Calculated properties

Q: What does HSE06 give for RbHgInF6 (space group P312, trigonal)?
A: The lowest zone-centre optic mode frequency (negative when imaginary) is 49.94 cm^-1.

Task: estimate the PBEsol+DMFT result for Nb2Ga (space group I4/mmm, tetragonal).
Answer: largest long-lived d-shell local moment in the paramagnetic state 0.146 μ_B, maximum instantaneous local moment of a d shell 1.742 μ_B and ratio of the quasiparticle effective mass to the band mass 1.122

Q: What does vdW-DF3-opt2 give for K2NaN9 (space group C2/m, monoclinic)?
A: The orientationally averaged effective hole mass (harmonic average) is 2.366 m_e.

Q: What does rigid-ion Morse (force field) give for LiNbO3-type MgTiO3 (space group R3c)?
A: The volume is 10.3 Å³/atom.
In experiments on MgTiO3 (R-3), the volume is 10.25 Å³/atom (diffraction).

Task: estimate the PBEsol result for Ca2SeTe (space group P4/mmm, tetragonal).
Answer: volume 28.3 Å³/atom

Task: estimate the HSE06 result for TaIr2Cu (space group I4/mmm, tetragonal).
Answer: calculated band-gap energy 0.00 eV

Task: estimate the r2SCAN result for Ta5Co (space group P2/m, monoclinic).
Answer: lattice constant a 4.513 Å, unit-cell parameter b 4.496 Å, lattice parameter c 5.466 Å, density 15.84 g/cm^3, ⟨dNN⟩ 2.754 Å and average distance from Co to its 8 nearest neighbors 2.758 Å

Q: What does PBEsol give for RuMo5Al2 (space group P-4m2)?
A: The lowest zone-centre optic mode frequency (negative when imaginary) is 137.4 cm^-1, the phonon-limited in-plane resistivity ρab at 300 K is 20.02 μΩ·cm, the phonon resistivity ρph parallel to c at T = 300 K is 19.40 μΩ·cm, the total EPC strength λ is 0.389 and the mean free path of electrons at 300 K is 5.987 nm.